Simulation summary

Formula, Space group, System, Method, Remark, Calculated bandgap [eV], lab value
HfP2S6, "Fdd2, No. 43", under biaxial strain of +0.5% in the (001) plane, HSE06@PBE, -, 3.44, -
InSc3Al2N6, P3m1, -, HSE06, -, 2.75, -
WMoBi2I2, P-6m2, -, r2SCAN, -, 0.00, -
cubic perovskite PbSnO3, Pm-3m, -, GW (G0W0 from PBE), -, 2.67, "PbSnO3 (Fd-3m): band gap 2.8 eV (powder, UV-vis diffuse reflectance)"
C2MoSi, "Pm, No. 6", "Pm-type order, 50% pairs of dissimilar atoms", r2SCAN, -, 0.00, -
O6Si2Ti, "C222, No. 21", -, PBE0, -, 6.78, -
β-tritin tetranitride, -, -, HSE06, -, 1.37, "Sn3N4 (γ, spinel, Fd-3m): band gap 1.55 eV"
BiSe4V, "Cm, No. 8", at 2 GPa, LDA, -, 0.00, -
S2Se2SnZr, "C2, No. 5", +3% strain applied along the [010] axis, r2SCAN, -, 1.28, -
Pb2ZrTiO6 (lead zirconate titanate 50/50), "Pmm2, No. 25", -, PBEsol, -, 2.31, -
In6S7 (hexaindium heptasulfide), "P21/m, No. 11", fixed In6Se7 cell, HSEsol, -, 1.18, unstrained In6S7 (P21/m): band gap 0.93 eV (optical band-edge spectroscopy)
As4S4SeTe, "Imm2, No. 44", "+3% [100] uniaxial strain, lateral dimensions fixed", r2SCAN+D3(BJ), -, 1.67, -
Al3As2Sb, "Cm, No. 8", under biaxial strain of +3% in the (001) plane, HSE06@PBE, -, 1.67, -
SnBiSbTe4, -, "sheet, +2% uniaxial strain in its plane, at right angles to a shortest lattice vector", HSE06@PBE, -, 0.89, -
HfZrO4 (hafnium zirconate), "I41/a, No. 88", under biaxial strain of +1.5% in the (001) plane, HSE06@PBE, -, 5.99, -
Cd3Mg2STe4, "Cm, No. 8", -0.8% strain applied along the [010] axis, LDA, -, 0.95, -
Cu3PS4 (copper(I) tetrathiophosphate), "P21, No. 4", -, LDA, -, 0.00, -
O10SbTa3, "Amm2, No. 38", -, PBEsol0, -, 5.20, -
HgPbSSe, "R3m, No. 160", at 4 GPa, PBEsol, -, 0.00, -
AlAs2Bi2Ga3, "Pm, No. 6", under biaxial strain of +1% in the (001) plane, PBEsol, -, 0.00, -
Sr2MnO4, I4/mmm, -, WC, not the ground state, 0.00, -
F8GePb2Sn, "P4mm, No. 99", fixed Ca2SnGeF8 cell, HSE06@PBE, -, 4.21, -
CoNbAl6, C2/m, -, PBE, -, 0.00, -
SnGeSi2O8, Amm2, -, WC, -, 1.56, -